Simulation summary

[PET-OMAD-S (machine-learned potential)] BaZrF6 (Fm-3m), -0.75% biaxial strain in the (110) plane: volume = 24.0 A^3/atom [expt.: unstrained BaZrF6 (Cmme): volume = 15.02 Å³/atom (293 K, diffraction)]
[PET-MAD-S 1.6 (machine-learned potential)] RuZn7 (Fm-3m), -1% uniaxial strain along [001]: volume = 13.8 A^3/atom